Simulation summary

Task: estimate the GGA-PBEsol result for ZnO in F-43m (+2.4% uniaxial strain along [110]).
Answer: volume per atom 11.8 Å^3/atom
In experiments on unstrained ZnO (P63mc), the volume is 11.90 Å³/atom (298 K, diffraction).

Task: estimate the PET-OMat-S (machine-learned potential) result for Pd1 Pt1 Sn2 in P-3m1, No. 164.
Answer: volume per atom 20.8 Å^3/atom

Task: estimate the vdW-DF-cx result for YScIn2N4 in R3m.
Answer: volume per atom 12.9 Å^3/atom

Task: estimate the GGA-PBEsol result for N1 Zr1 in P6₃/mmc, No. 194.
Answer: volume per atom 11.8 Å^3/atom
Measurements on N1 Zr1 (Fm-3m) find a volume of 11.99 Å³/atom (diffraction).

Q: What does MACE-MPA-0 (machine-learned potential) give for hcp Y (biaxially strained by -1.5% in the (11-20) plane)?
A: The volume per atom is 31.8 Å^3/atom.
When unstrained Y (P63/mmc) is measured, the volume is 33.79 Å³/atom (diffraction).

Task: estimate the GGA-PBE result for LaIrSi3 in I4mm (+1% biaxial strain in the (001) plane).
Answer: volume per atom 18.5 Å^3/atom
In experiments on unstrained LaIrSi3 (I4mm), the volume is 17.99 Å³/atom (diffraction).

Q: What does vdW-DF-C09 give for InSb-I?
A: The volume per atom is 35.3 Å^3/atom.
As measured, it has a volume of 34.12 Å³/atom (diffraction).

Task: estimate the GGA-PBE result for Ag1 Al1 Cu1 Nb1 in P4mm, No. 99.
Answer: volume per atom 15.6 Å^3/atom

Q: What does PET-OMAD-S (machine-learned potential) give for hcp Re in P63/mmc?
A: The volume per atom is 14.6 Å^3/atom.
When it is measured, the volume is 14.71 Å³/atom (diffraction).

Q: What does rSCAN give for Ca1 Cl2 in Fm-3m, No. 225?
A: The volume per atom is 24.9 Å^3/atom.
In experiments on Ca1 Cl2 (Pnnm), the volume is 28.09 Å³/atom (diffraction).

Q: What does GGA-PBEsol give for tetragonal SrC₂ in I4/mmm, No. 139 (uniaxial [110] strain of +2%)?
A: The volume per atom is 18.7 Å^3/atom.
As measured, unstrained SrC2 (I4/mmm) has a volume of 19.09 Å³/atom (diffraction).

Q: What does Stillinger-Weber (force field) give for ordered HgS₀.₅Te₀.₅ in R3m, No. 160?
A: The volume per atom is 29.0 Å^3/atom.

Task: estimate the SevenNet-0 (machine-learned potential) result for tetragonal LaC₂ (biaxially strained by -1% in the (001) plane).
Answer: volume per atom 16.8 Å^3/atom
Experiment gives unstrained LaC2 (I4/mmm) a volume of 16.95 Å³/atom (diffraction).

Task: estimate the GGA-PBEsol result for NaCl-type NaBr.
Answer: volume per atom 26.1 Å^3/atom
Experiment gives it a volume of 26.65 Å³/atom (305 K, diffraction).

Task: estimate the GGA-PBE result for K2 Pt1 in Fm-3m, No. 225.
Answer: volume per atom 37.6 Å^3/atom

Task: estimate the GGA-PBE result for SrCa in P4/mmm.
Answer: volume per atom 48.3 Å^3/atom